{"formula": "Ti3SnO8", "sg": "Immm", "xc": "HSE", "calculated band gap [eV]": 3.38}
{"formula": "Ag2SiO3", "sg": "P212121", "xc": "evGW0", "calculated band gap [eV]": 2.63}
{"formula": "rhombohedral AlCdSbTe", "sg": "R3m, No. 160", "xc": "HSE", "calculated band gap [eV]": 0.00}
{"formula": "Ba3Ta4O12", "sg": "Im-3m", "xc": "HSE", "calculated band gap [eV]": 0.00}
{"formula": "ZrSnO4", "sg": "P2/c", "xc": "DD-RSH-CAM with spin-orbit coupling", "calculated band gap [eV]": 6.52}
{"formula": "tetragonal ordered HgTe₀.₂S₀.₈", "sg": "I-4m2, No. 119", "xc": "r2SCAN+rVV10", "calculated band gap [eV]": 0.00}
{"formula": "monoclinic O₃SbSr", "sg": "P2₁/c, No. 14", "xc": "HSE", "calculated band gap [eV]": 2.01}
{"formula": "Ti2Ni3Ir3", "sg": "Pmmm", "xc": "r²SCAN", "calculated band gap [eV]": 0.00}
{"formula": "NaAgTe", "sg": "Pnma", "xc": "r2SCAN+rVV10", "calculated band gap [eV]": 0.92}
{"formula": "monoclinic SSe₂Tl₂", "sg": "P2₁/c, No. 14", "xc": "r2SCAN+rVV10", "calculated band gap [eV]": 0.51}
{"formula": "sillenite Bi₁₂GeO₂₀", "xc": "HSE", "calculated band gap [eV]": 3.57, "experimental value": "band gap 3.25 eV (photoconductivity)"}
{"formula": "monoclinic CdITe", "sg": "C2/m, No. 12", "xc": "evGW0", "calculated band gap [eV]": 2.29}
{"formula": "NiFeS4", "sg": "P21/c", "xc": "HSE", "calculated band gap [eV]": 2.01}
{"formula": "monoclinic RbSe₂Ti", "sg": "C2/c, No. 15", "xc": "r2SCAN+rVV10", "calculated band gap [eV]": 0.91}
{"formula": "rhombohedral O₃Te", "sg": "R-3c, No. 167", "xc": "evGW0", "calculated band gap [eV]": 3.70, "experimental value": "band gap 3.25 eV (VF3-type rhombohedral (phase I, beta-O3Te), powder)"}
{"formula": "monoclinic MgSc₂Te₄", "sg": "C2/m, No. 12", "xc": "HSE", "calculated band gap [eV]": 1.11}
{"formula": "monoclinic Mg₂N₃V", "sg": "Cc, No. 9", "xc": "r²SCAN", "calculated band gap [eV]": 1.93}
{"formula": "triclinic BaP₁₀Si₇", "sg": "P1, No. 1", "xc": "DD-r2SCANH with spin-orbit coupling", "calculated band gap [eV]": 1.45}
{"formula": "Ga4SnSb2Te", "sg": "I-42m", "xc": "DD-r2SCANH with spin-orbit coupling", "calculated band gap [eV]": 0.52}
{"formula": "orthorhombic InLiS₂", "xc": "HSE", "calculated band gap [eV]": 3.36, "experimental value": "band gap 3.56 eV (298 K)"}
{"formula": "orthorhombic BaNb₂O₆", "sg": "Pmma, No. 51", "xc": "HSE", "calculated band gap [eV]": 3.31, "experimental value": "BaNb2O6 (C2221): band gap 3.77 eV (powder, diffuse reflectance)"}
{"formula": "cubic perovskite GeO₃Sr", "case": "start: r²SCAN", "xc": "GW (G0W0 from r2SCAN)", "calculated band gap [eV]": 2.74, "experimental value": "band gap 2.7 eV (cubic perovskite)"}
{"formula": "Ba16MoGe16Si15", "sg": "R3", "xc": "HSE", "calculated band gap [eV]": 0.56}
{"formula": "tetragonal Hf₂Pt₃", "sg": "I4/mmm, No. 139", "xc": "r2SCAN+rVV10", "calculated band gap [eV]": 0.00}
{"formula": "monoclinic HgH₁₀C₆O₂", "sg": "P2₁/c, No. 14", "xc": "r2SCAN+rVV10", "calculated band gap [eV]": 3.22}
{"formula": "orthorhombic MgN₂Sn", "xc": "r²SCAN", "calculated band gap [eV]": 1.58, "experimental value": "MgN2Sn (alloy, Fm-3m): band gap 2.3 eV"}
{"formula": "tetragonal ordered Cd₀.₅Zn₀.₅Te", "sg": "I-42d, No. 122", "xc": "HSE", "calculated band gap [eV]": 1.88}
{"formula": "triclinic Ca₈O₁₆SnZn₇", "sg": "P1, No. 1", "case": "spin-unpolarized", "xc": "r2SCANh", "calculated band gap [eV]": 1.95}
{"formula": "CdSbO3", "sg": "R3", "xc": "HSE", "calculated band gap [eV]": 2.23}
{"formula": "rhombohedral ordered NaI₀.₅Cl₀.₅", "sg": "R-3m, No. 166", "xc": "HSE", "calculated band gap [eV]": 4.22}
{"formula": "monoclinic Ag₂O₃Te", "sg": "P2₁/c, No. 14", "xc": "HSEsol", "calculated band gap [eV]": 3.14}
{"formula": "fluorite-type PtAl2", "sg": "Fm-3m", "xc": "HSE", "calculated band gap [eV]": 0.00, "experimental value": "band gap 0 eV (a metal, no gap)"}